h-boron nitride, uniaxial strain ε = +1% along [1-100] / LDA (remark: doubtful) / hole mass (harmonic mean over directions) 0.896 m_e
Pd4Se3S5 (R3), +1.6% biaxial strain in the (0001) plane, other dimensions held / MS2 / density of states within about 0.4 eV of the Fermi level 0.595 states/eV per atom
intermetallic Eu2Ni7In16 (No. 65) / PBE+U / magnetic moment 0.58 μB/atom
La2Ni2In (P4/mbm), +2.25% shear strain between [100] and [001] / GGA-PBEsol / mean distance to the nearest neighbour 2.774 Å / shortest distance from Ni to its first shell of neighbours 2.574 Å / longest distance from Ni to its first shell of neighbours 2.998 Å
InAlAsBi (No. 160) / WC (remark: without LO-TO splitting) / highest zone-center phonon 341 cm-1
Nb2Cr2CN (No. 99), uniaxial strain ε = -3% along [100] / GGA-PBE / volume 11.2 Å³/atom
mercury cadmium zinc selenide HgCd3Zn3Se7 (No. 160) / GGA-PBEsol / density 5.959 g/cm³ / mean distance to the nearest neighbour 2.508 Å / lattice constant a 4.157 Å / lattice constant c 71.89 Å / mean distance from the Hg site to its 4 nearest neighbours 2.616 Å
tungsten molybdenum oxide WMoO6 (No. 38), under an applied pressure of 6 GPa / r²SCAN (remark: doubtful) / electron effective mass 0.43 m_e
potassium nickel oxide K2NiO2 (No. 139), (001) biaxial strain, ε = -3.6% / HSE03 / magnetic moment 0.40 μB/atom
TaSSe (No. 186), under an applied pressure of 1 GPa / rev-vdW-DF2 / calculated band gap 0.00 eV [lab value: TaSSe (phase not stated) at ambient pressure: band gap 0 eV (a metal, no gap)]
palladium nickel germanide PdNiGe (No. 156) / AM05 / density of states within about 0.2 eV of the Fermi level 0.506 states/eV per atom
hafnium tungsten silicide Hf4WSi5 (No. 166) / MACE-MPA-0 (machine-learned potential) / bulk modulus 118 GPa
B-tantalum pentoxide (No. 15) / r²SCAN / electron effective mass 1.98 m_e
SnTiO2Te (Pmm2) / LDA / lowest optical phonon at the zone centre (negative if imaginary) -152.9 cm⁻¹
intermetallic AgCu2Al (No. 216) / LDA / density of states within about 0.2 eV of the Fermi level 0.259 states/eV per atom / mean Fermi velocity 12.48 10⁵ m/s
AgP2BiSe6, nanosheet, +3% in-plane biaxial strain / PW91 / calculated smallest direct gap 1.464 eV
Sb2O3 (Pccn), +1% biaxial strain in the (010) plane, other dimensions held / GGA-PBEsol / hole mass (harmonic mean over directions) 0.855 m_e / energy relative to the unstrained cell 0.688 meV/atom / mean in-plane stress, positive in tension 0.745 GPa
titanium niobium silicide TiNbSi2 (No. 47) / SCAN / density of states within about 0.2 eV of the Fermi level 0.514 states/eV per atom / mean Fermi velocity 5.349 10⁵ m/s
Mo2S3Se, nanosheet / LDA (remark: doubtful) / ionization potential 5.80 eV
FeSe (iron selenide) (No. 129) / rev-vdW-DF2 (remark: doubtful) / volume 18.2 Å³/atom [lab value: volume 19.65 Å³/atom (293 K, diffraction)]
ScB2N3 (No. 63) / rev-vdW-DF2 / density 3.159 g/cm³ / mean distance to the nearest neighbour 1.541 Å / lattice constant a 2.703 Å / lattice constant b 15.76 Å / lattice constant c 5.361 Å / mean distance from the Sc site to its 3 nearest neighbours 2.018 Å
lead zinc selenide PbZn4Se5 (No. 139), under an applied pressure of 4.5 GPa / GGA-PBEsol (remark: doubtful) / density of states within about 0.2 eV of the Fermi level 0.170 states/eV per atom
beta-silicon nitride (No. 176), +1.5% biaxial (0001) strain at constant perpendicular cell length / GGA-PBE / lowest optical phonon at the zone centre (negative if imaginary) 184.2 cm⁻¹ / mean electronic relative permittivity 4.332 [lab value: unstrained Si3N4 (P63/m): electronic permittivity 4]
zinc titanium tin oxide Zn2TiSnO6 (No. 146), uniaxial strain ε = +1.5% along [0001] / GGA-PBEsol / volume 10.8 Å³/atom